Computed values

We ran r²SCAN on SrTiSi2O7 (Cmcm) (-0.75% uniaxial strain along [001]) and found that its static dielectric constant κ is 10.

When InGaAl2P3Sb (Cm) is calculated with TASK, the average electron effective mass is 0.28 m_0.

When ordered RhCd0.5Hg1.5 (Cmmm, orthorhombic) is calculated with r²SCAN, the unit cell dimension a is 4.223 Å, the b is 12.88 Å, the lattice parameter c is 3.965 Å, the density ρ is 14.17 g/cm3, the average nearest-neighbor distance is 2.841 Å and the smallest first-neighbour distance of cadmium is 2.897 Å.

We ran PET-MAD-S 1.6 (machine-learned potential) on ZrWSn2S8 (C2/m, monoclinic) (remark: without LO-TO splitting) and found that its highest-frequency Γ mode without LO–TO splitting is 364 1/cm.

We ran MS-B86bl on Y3LuB4 (Cm, monoclinic) and found that its V/N is 18 Å³ per atom.

We ran r2SCAN+D3(BJ) on Sc2BiAsO6 (R3m, rhombohedral) and found that its harmonic mean of the directional hole effective masses is 1.807 m_0.

When ScZrP2 (R-3m) is calculated with LAK, the ΔH_f is -1.5 eV atom⁻¹.

When MgCdZn4Se2Te4 (C222, orthorhombic) is calculated with SevenNet-0+D3(BJ) (machine-learned potential), the V/N is 28 Å³ per atom.

In experiments on Sr2TiO4 (I4/mmm), the band gap is 3.52 eV (powder, 295 K, diffuse reflectance). When Ruddlesden-Popper Sr2TiO4 (I4/mmm) is calculated with HSE06, the computed bandgap energy is 3.5 eV.

We ran MACE-MPA-0 (machine-learned potential) on Mg2ZnCd2O5 (Imm2, orthorhombic) and found that its Hill-averaged shear modulus G_H is 31.32 GPa, its E_VRH is 84.92 GPa, its highest Γ-point phonon frequency of the simulation cell is 526.7 1/cm, its energy of mixing ΔE_mix (reference states: Mg2Zn3O5 and Mg2Cd3O5, both in space group Imm2) is 0.951 meV atom⁻¹, its ν (Hill average) is 0.356 and its aggregate compressional wave velocity V_P is 5.302 km s⁻¹.

We ran PBEsol on Hf2TiMnAl3 (P6mm, hexagonal) (+1% [11-20] uniaxial strain) and found that its lowest Γ-point phonon frequency excluding acoustic modes (imaginary reported as negative) is 113.6 1/cm.

When CsCl-type NiMn (+4.5% [111] uniaxial strain, lateral dimensions fixed) is calculated with PBEsol, the magnetic moment is 2.2 μB per atom.

We ran MGGAC on B27 TiSi (biaxially strained by +1% in the (001) plane) and found that its electronic density of states near the Fermi level (within about 0.2 eV) is 0.264 states/eV per atom.

When MgGa2SeSTe2 (P1, triclinic) is calculated with PBEsol, the lowest Γ-point phonon frequency excluding acoustic modes (imaginary reported as negative) is 58.81 1/cm, the average high-frequency dielectric constant is 7.820 and the long-wavelength refractive index n_∞ averaged over polarisation directions is 2.796.

When Rn (P6_3/mmc, hexagonal) (at a pressure of 3 GPa) is calculated with r2SCAN+D3(BJ), the lowest Γ-point phonon frequency excluding acoustic modes (imaginary reported as negative) is 30.51 1/cm.

We ran PET-OMat-S (machine-learned potential) on delafossite PtCoO2 (biaxially strained by +3% in the (10-10) plane) and found that its strain energy per atom is 26.20 meV atom⁻¹ and its half-trace of the in-plane stress tensor (compression negative) is 12.68 GPa.

When MgBeHg2S4 (I-42m, tetragonal) is calculated with PBEsol, the incompressibility is 67 GPa.

When BeCdSe2 (P-4m2, tetragonal) is calculated with HSE06, the computed bandgap energy is 2.5 eV.

We ran N12 on ZnGePAs (R3m, rhombohedral) and found that its ΔH_f is -0.1 eV atom⁻¹.

When K2RbBiF6 (R3, rhombohedral) (biaxially strained by +3% in the (11-20) plane) is calculated with PBEsol, the lowest Γ-point phonon frequency excluding acoustic modes (imaginary reported as negative) is 71.24 1/cm, the average high-frequency dielectric constant is 2.166 and the long-wavelength refractive index n_∞ averaged over polarisation directions is 1.472.

When Zr2LiS4 (P2/m, monoclinic) is calculated with HSE06, the V/N is 20 Å³ per atom.

When SrAg2GaAl (Imm2, orthorhombic) (in the SrAg2GaSn lattice) is calculated with r²SCAN, the average nearest-neighbor distance is 2.827 Å and the ⟨d⟩ from the Al site to its 4 NNs is 2.728 Å.

We ran PBEsol on In3AlP3Sb (Pmm2, orthorhombic) (biaxially strained by +3% in the (100) plane) (remark: doubtful: the gap is so narrow that the bands may be crossed or inverted) and found that its computed direct gap E_g,dir is 0.019 eV.

When YRhPtPd (Pmmm) (on the lattice of ScRhPtPd) is calculated with optB88-vdW, the electronic density of states near the Fermi level (within about 0.2 eV) is 0.989 states/eV per atom and the avg. Fermi velocity v_F is 3.578 10⁵ m/s.